When NaTlHg2Sb2 (P-3m1) is calculated with vdW-DF2, the modulus of rigidity (Hill average) is 6.44 GPa, the aggregate Young's modulus Y (VRH) is 17.40 GPa, the elastic constant C11 is 45.71 GPa, the elastic constant C12 is 27.02 GPa, the elastic constant C13 is 9.59 GPa and the elastic constant C33 is 18.69 GPa.
We ran SevenNet-l3i5 (machine-learned potential) on ordered FeAl1.5Ga0.5 (Fd-3m, #227) and found that its modulus of rigidity (Hill average) is 47.94 GPa, its aggregate Young's modulus Y (VRH) is 126.9 GPa, its elastic constant C11 is 202.3 GPa, its elastic constant C12 is 78.89 GPa, its elastic constant C44 is 40.48 GPa and its Poisson's ratio νH in the Hill approximation is 0.324.
When antifluorite Mg2Ge (Fm-3m) is calculated with vdW-DF-cx, the modulus of rigidity (Hill average) is 44.42 GPa, the aggregate Young's modulus Y (VRH) is 103.9 GPa, the elastic constant C11 is 113.2 GPa, the elastic constant C12 is 21.95 GPa and the elastic constant C44 is 43.62 GPa. Measurements on it find a shear modulus of 46.9 GPa (single crystal, isotropic average of measured single-crystal elastic constants), a C11 of 117.9 GPa, a C12 of 23 GPa and a C44 of 46.5 GPa.
When Cd2SiGeP3Sb (P1, #1) is calculated with PET-MAD-S 1.6+D3(BJ) (machine-learned potential), the modulus of rigidity (Hill average) is 31.71 GPa, the aggregate Young's modulus Y (VRH) is 82.32 GPa, the Poisson's ratio νH in the Hill approximation is 0.298, the polycrystalline longitudinal sound velocity is 4.799 km s⁻¹, the isotropic aggregate VS is 2.574 km s⁻¹ and the Debye temperature ΘD from the average sound velocity is 299.0 K.
We ran hybrid DFT (HSE06) on Zn4MnSe4Te (I-4, #82) (on the lattice of Cd4MnSe4Te) and found that its modulus of rigidity (Hill average) is 20.79 GPa, its aggregate Young's modulus Y (VRH) is 48.49 GPa, its elastic constant C11 is 49.16 GPa, its elastic constant C12 is 10.44 GPa, its elastic constant C13 is 13.19 GPa and its elastic constant C33 is 46.12 GPa.
We ran MACE-MPA-0 (machine-learned potential) on PdPtFe6 (P-6m2, #187) and found that its modulus of rigidity (Hill average) is 33.82 GPa, its aggregate Young's modulus Y (VRH) is 94.00 GPa, its elastic constant C11 is 184.5 GPa, its elastic constant C12 is 136.2 GPa, its elastic constant C13 is 96.63 GPa and its elastic constant C33 is 254.4 GPa.
When Hf2TaC2N (Imm2, #44) is calculated with PET-MAD-S 1.6 (machine-learned potential), the modulus of rigidity (Hill average) is 152.6 GPa, the aggregate Young's modulus Y (VRH) is 370.1 GPa, the Poisson's ratio νH in the Hill approximation is 0.213, the polycrystalline longitudinal sound velocity is 5.558 km s⁻¹, the isotropic aggregate VS is 3.356 km s⁻¹ and the Debye temperature ΘD from the average sound velocity is 485.6 K.
When Hf4Fe3Zn (P4/mmm, #123) is calculated with DFT (r2SCAN), the modulus of rigidity (Hill average) is 88.76 GPa, the aggregate Young's modulus Y (VRH) is 225.6 GPa, the elastic constant C11 is 312.7 GPa, the elastic constant C12 is 86.12 GPa, the elastic constant C13 is 104.5 GPa and the elastic constant C33 is 264.8 GPa.